Computed values

r²SCAN gives Sr<sub>4</sub>ScO<sub>5</sub> [P-1] a net magnetic moment μ of 0.00 μ_B/atom.

r²SCAN gives BaYO(BO3) [Pnma] a volume of 14.9 Å³ per atom.

r²SCAN gives Al2(CN2)3 [R-3c] a volume of 10.6 Å³ per atom.

r²SCAN gives Cd<sub>6</sub>GaCr<sub>16</sub>GeAsS<sub>31</sub> [Cm] a net magnetic moment μ of 0.86 μ_B/atom.

r2SCAN+rVV10 gives Sc3Si4Bi3 [P2/m] a heat of formation of -0.47 eV per atom.

PBEsol+DMFT at 600 K gives CaFeO<sub>2</sub> [C2/m] a DMFT fractional weight of one magnetic ion species in the states at the poorer gap edge of 80 %.

r²SCAN gives CaSnNbN3 [Cc] a net magnetic moment μ of 0.00 μ_B/atom.

r²SCAN predicts that ScGaO<sub>2</sub> [P2<sub>1</sub>/c] has a density ρ of 4.36 g/cm3, a formation energy with respect to competing phases of 123 meV atom⁻¹, a cohesive energy of the solid of 5.87 eV per atom and a N(E<sub>F</sub>) of 0.05 per eV per atom.

r2SCAN+rVV10 gives PtGeSe [Pmn2<sub>1</sub>] a volume of 18.9 Å³ per atom. As measured, PtGeSe (Pca21) has a volume of 18.24 Å³/atom (diffraction).

r2SCAN+rVV10 gives Bi<sub>2</sub>RuO<sub>5</sub> [P1] a density ρ of 8.95 g/cm3, a formation energy with respect to competing phases of 45 meV atom⁻¹ and a cohesive energy of the solid of 4.51 eV per atom.

r2SCAN+rVV10 predicts that crocoite (PbCrO<sub>4</sub>) has a bulk modulus K of 58 GPa. Experiment gives it a bulk modulus of 57 GPa (powder, 295 K, X-ray diffraction in a diamond cell).

r²SCAN predicts that NiNb<sub>2</sub>N<sub>4</sub> [Pmc2<sub>1</sub>] has a maximum local magnetic moment of 1.46 Bohr magnetons and a saturation magnetisation μ_0M_s of 0.00 T.

r²SCAN gives MnTcO<sub>3</sub> [R3c] a bulk modulus K of 206 GPa.

r²SCAN gives Th7Cd2As5 [Cmmm] a net magnetic moment μ of 0.00 μ_B/atom.

r2SCAN+rVV10 gives NiZrSe<sub>5</sub> [I4/mmm] a heat of formation of -0.61 eV per atom.

r²SCAN predicts that MnPd<sub>2</sub> [P4/mmm] has a heat of formation of -0.41 eV per atom.